1. ordered CdSe0.75Te0.25 [P3m1]: r²SCAN (remark: doubtful: it includes the strain energy of another functional's geometry) E_form -0.68 eV/atom
2. titanium tantalum niobium silicide (TiTa2NbSi8) [Pmm2]: PW91 E_form -0.34 eV/atom
3. La5Fe2Al3 intermetallic [Cmcm]: GGA-PBE E_form -0.21 eV/atom
4. Ag2CuTeS3Cl [Cm]: GGA-PBE E_form -0.19 eV/atom
5. TiPtAl2 intermetallic [Pmc2_1]: SCAN (remark: doubtful: it includes the strain energy of another functional's geometry) E_form -0.75 eV/atom
6. gallium tantalum carbide (GaTaC2) [P6_3mc]: GGA-PBEsol E_form 0.28 eV/atom
7. Nb3WC2 [Cm]: GGA-PBEsol E_form -0.47 eV/atom
8. B2 GaRu [Pm-3m]: GGA-PBEsol E_form -0.32 eV/atom [lab value: formation enthalpy = -70.8 kJ/mol (give or take 0.024, by direct synthesis calorimetry)]
9. Ca2HfGeO6 [P4/mmm]: GGA-PBEsol E_form -2.83 eV/atom
10. W3Mn3Pt2 [P-6m2]: MACE-MPA-0 (machine-learned potential) E_form -0.06 eV/atom
11. Pb2CGe [Cm]: revPBE+D3(BJ) (remark: doubtful: it includes the strain energy of another functional's geometry) E_form 0.98 eV/atom
12. TaSiC2 [P3m1]: PET-OMat-S (machine-learned potential) E_form -0.01 eV/atom
13. LiScS2 [P3m1]: GGA-PBE E_form -1.55 eV/atom
14. ordered Sn0.25Si0.25Ge0.5 [R3m]: PBEsol+SOC (remark: doubtful: it includes the strain energy of another functional's geometry) E_form 0.08 eV/atom
15. GeSi3O8 [P312], P312 order with 38% unlike pairs: SevenNet-0+D3(BJ) (machine-learned potential) E_form -2.53 eV/atom
16. CdAg2SiSe4 [I-4]: GGA-PBEsol E_form -0.32 eV/atom
17. hexagonal mercury oxide: r²SCAN (remark: doubtful: it includes the strain energy of another functional's geometry) E_form -0.38 eV/atom [lab value: formation enthalpy = -90.5 kJ/mol (yellow, hexagonal)]
18. AlScSiO [R-3m]: GGA-PBEsol E_form -1.46 eV/atom
19. rutile niobium dioxide: GGA-PBEsol E_form -2.62 eV/atom [lab value: formation enthalpy = -797 kJ/mol (rutile type)]
20. yttrium iron telluride (YFeTe3) [Pm-3m]: PET-OMat-S (machine-learned potential) E_form -0.14 eV/atom
21. PtGe3SSe3 [R3m]: SevenNet-0 (machine-learned potential) (remark: doubtful: it relaxed to a cell whose proportions differ from the given one's by over 8%) E_form -0.23 eV/atom
22. Sn2Co [I4/mcm]: SCAN (remark: doubtful: it includes the strain energy of another functional's geometry) E_form 0.08 eV/atom
23. ordered Mg0.5Hg0.5S [R3m]: GGA-PBE E_form -0.80 eV/atom
24. nickel tin selenide (NiSnSe) [P2_13]: MACE-MPA-0 (machine-learned potential) E_form -0.32 eV/atom
25. GaIn5PAs5 [Cm]: GGA-PBE (remark: doubtful: it includes the strain energy of another functional's geometry) E_form -0.24 eV/atom
26. yttrium palladium bismuth antimonide (Y2Pd2BiSb) [R3m]: PET-OMat-S (machine-learned potential) E_form -1.02 eV/atom
27. tungsten chromium selenide (WCrSe4) [P-6m2]: DFT-LDA (remark: doubtful: it includes the strain energy of another functional's geometry) E_form -0.55 eV/atom
28. GePbCSn [P3m1]: GGA-PBEsol (remark: doubtful: it includes the strain energy of another functional's geometry) E_form 0.75 eV/atom
29. hafnium tantalum molybdenum carbide (HfTaMoC3) [C2/c]: revTPSS (remark: doubtful: it includes the strain energy of another functional's geometry) E_form -0.62 eV/atom
30. In4PAs2Sb [Amm2]: GGA-PBEsol E_form -0.14 eV/atom
31. Zn6Sb3BrCl2 [P31m]: PBE+D3(BJ) E_form -0.22 eV/atom
32. GdAu2Al intermetallic [Pnma]: PBE+U E_form -0.73 eV/atom